Compound & Space group & Theory & Remark & Formation energy [eV/atom] & experiment \\
\hline
Cs$_3$BiSbBr$_9$ & #156 & PET-OMAD-S (machine-learned potential) & - & -1.35 & - \\
SnMoS4 & P-6m2 & vdW-DF-C09 & - & -0.64 & - \\
MgTiO$_3$ & #140 & LDA & - & -3.13 & MgTiO3 (R-3): formation enthalpy = -1570 kJ/mol, or -3.26 eV/atom (298 K, Kubaschewski's thermochemical tables) \\
InB5N5P & P3m1 & PET-OMAD-S (machine-learned potential) & doubtful: it includes the strain energy of another functional's geometry & -0.14 & - \\
BaFe$_2$SnO$_6$ & #123 & GGA-PBE & - & -1.47 & - \\
CsReS$_4$ & #141 & MACE-MPA-0 (machine-learned potential) & - & -0.56 & - \\
SrZrO3 & P4mm & GGA-PBE & - & -3.26 & SrZrO3 (Pnma): formation enthalpy = -422.6 kcal/mol (298 K) \\
Mo$_2$Al & #139 & PET-OMat-S (machine-learned potential) & - & -0.16 & - \\
W3Pd2Si4 & C2/m & GGA-PBE & doubtful: it includes the strain energy of another functional's geometry & 0.03 & - \\
Cd$_6$S$_2$Se$_3$Te & #156 & GGA-PBE & doubtful: it includes the strain energy of another functional's geometry & -0.55 & - \\
Pt$_3$Ag$_5$ & #6 & SevenNet-0 (machine-learned potential) & - & 0.03 & - \\
MgCd2S3 & P3m1 & WC & doubtful: it includes the strain energy of another functional's geometry & -0.90 & - \\
Sr2HfSnO6 & Fm-3m & GGA-PBEsol & - & -2.89 & - \\
W2SiGe & C2/m & r²SCAN & - & 0.41 & - \\
SnReTe4 & P2/m & LDA & doubtful: it includes the strain energy of another functional's geometry & 0.03 & - \\
Sc$_3$V$_3$Bi$_2$ & #38 & GGA-PBE & doubtful & 0.06 & - \\
Rb$_2$FeNiF$_6$ & #160 & PBE+U & - & -2.71 & - \\
Cu$_2$SnO$_4$ & #121 & r²SCAN & - & -0.92 & - \\
ordered CsCdI$_{1.5}$Br$_{1.5}$ & #166 & LDA & - & -1.38 & - \\
ordered Mg$_{0.75}$Zn$_{0.25}$Te & #215 & r²SCAN & - & -0.92 & - \\
K2TiTeO6 & Amm2 & r²SCAN & - & -2.01 & - \\
ordered Ba$_{0.5}$Sr$_{0.5}$TiO$_3$ & #8 & SevenNet-l3i5 (machine-learned potential) & - & -3.12 & - \\
Pd$_4$Au$_3$Ag$_2$Sn$_3$ & #164 & MS2 & doubtful: it includes the strain energy of another functional's geometry & -0.31 & - \\
Ca$_3$BaO & #221 & revPBE+D3(BJ) & - & -0.84 & - \\